First-principles data

1. cubic strontium hafnium oxide, +1.6% uniaxial deformation along [110]: HSE06@PBE calculated band gap Eg 5.40 eV [measured: unstrained SrHfO3 (cubic perovskite, Pm-3m): band gap = 6.1 eV]
2. ordered KCl0.5Br0.5 (R-3m, No. 166): DFT-PBE calculated band gap Eg 4.50 eV
3. Sb2S3 (R-3m): PBE+D3(BJ) calculated band gap Eg 0.21 eV [measured: Sb2S3 (orthorhombic stibnite, Pnma): band gap = 1.7 eV (single crystal, optical absorption)]
4. ScCuS2 (P3m1): DFT-HSE06 calculated band gap Eg 1.95 eV [measured: band gap = 1.8 eV (optical absorption)]
5. Li4AlGa3O8 (P1), +1.2% biaxial strain in the (001) plane: DFT-r2SCAN calculated band gap Eg 4.33 eV
6. Cd3ZnTe4 (P-43m): HSE06@PBE calculated band gap Eg 1.37 eV
7. Mg2CdZn2Te5 (Imm2), -1.5% biaxial strain in the (010) plane: PBE0+D3(BJ)-ATM calculated band gap Eg 3.02 eV
8. Ga2NP (P-6m2), on the lattice of Al2NP: rSCAN calculated band gap Eg 0.00 eV
9. ordered Cd0.5Zn0.5MoO4 (P2, No. 3), (100) plane strained biaxially by +1.6%: PBE0@PBE calculated band gap Eg 4.70 eV
10. HfS6VZr (P3m1, No. 156), lattice parameters set to HfZrVSe6 values: PBE+D3(BJ) calculated band gap Eg 0.00 eV
11. Hf3TiN4 (R-3m): PW91 calculated band gap Eg 0.00 eV
12. O3RuTi (Cc, No. 9): DFT-PBE calculated band gap Eg 0.83 eV
13. ordered W0.5Mo0.5Te2 (P-6m2, No. 187): DFT (LDA) calculated band gap Eg 0.63 eV
14. ordered Sn0.5Ge0.5O2 (Pmn21, No. 31), [001], [100] shear strain component = +2.25%: HSE06@PBE calculated band gap Eg 2.36 eV
15. monoclinic tungstia (P21/c, No. 14), +1.6% strain along [001], no Poisson relaxation: HSE06@PBE (remark: doubtful: a control may not isolate what it is meant to, or may not be quite as described) calculated band gap Eg 2.74 eV [measured: WO3 (P21/c): band gap = 2.8 eV (n-type)]
16. rock salt zinc monoxide, (001) plane strained biaxially by -1%: r²SCAN+D3(BJ)-ATM calculated band gap Eg 1.57 eV [measured: unstrained ZnO (adamantine, P63mc): band gap = 3.3 eV (300 K)]
17. CdSnS2 (R-3m): PBE0 calculated band gap Eg 1.28 eV
18. ordered SnGe0.5Si1.5N4 (Pm, No. 6): DFT (LDA) calculated band gap Eg 1.88 eV
19. CdZn3O4 (P3m1): mBJ calculated band gap Eg 1.77 eV [measured: CdZn3O4 (alloy, P63mc): band gap = 2.46 eV (film, near-band-edge luminescence)]
20. ordered MoS1.5Se0.5 (P3m1, No. 156): HSE06@PBE calculated band gap Eg 1.17 eV [measured: MoS1.5Se0.5 (alloy, P63/mmc): optical gap = 1.79 eV (1 layer, photoluminescence)]
21. BaSrTi2O6 (Fm-3m): DFT-PBE calculated band gap Eg 1.80 eV [measured: Ba0.5Sr0.5TiO3 (alloy, Pm-3m): optical gap = 3.96 eV (film)]
22. TiSnS4 (P3m1), at 2 GPa: GW (G0W0 from PBE) calculated band gap Eg 1.04 eV
23. ordered LuTa0.5Nb0.5O4 (Immm, No. 71), +2.4% strain along [001], no Poisson relaxation: SCAN calculated band gap Eg 2.73 eV
24. GaAlBN3 (Amm2): DFT-HSE06 calculated band gap Eg 3.23 eV
25. Ag2Ga (P-62m, No. 189): DFT-r2SCAN calculated band gap Eg 0.00 eV
26. CdZnO2 (P3m1), -0.5% biaxial strain in the (0001) plane: PBEsol0 calculated band gap Eg 2.06 eV
27. w-BN (P63mc), +1% biaxial strain in the (10-10) plane: GW (G0W0 from PBE) calculated band gap Eg 6.74 eV [measured: unstrained BN (hexagonal layered, P63/mmc): band gap = 6.08 eV (two-photon excitation spectroscopy)]
28. ordered Hf0.5Ti1.5VN3 (Pmm2, No. 25): WC calculated band gap Eg 0.00 eV
29. cubic barium metatitanate, relaxed from Pmmm: GW (G0W0 from PBE) calculated band gap Eg 3.06 eV [measured: band gap = 3.41 eV (thermal gap from high-temperature equilibrium conductivity (above 600 C), conductivity minimum vs PO2)]
30. AlInO3 (R32, No. 155), (10-10) plane strained biaxially by -2.4%: HSE06@PBE calculated band gap Eg 4.04 eV
31. CdGeNAs (P3m1): LAK calculated band gap Eg 0.44 eV
32. rutile titanium(IV) oxide (P42/mnm, No. 136): DFT-PBEsol calculated band gap Eg 1.83 eV [measured: band gap = 3.0 eV (rutile, bulk)]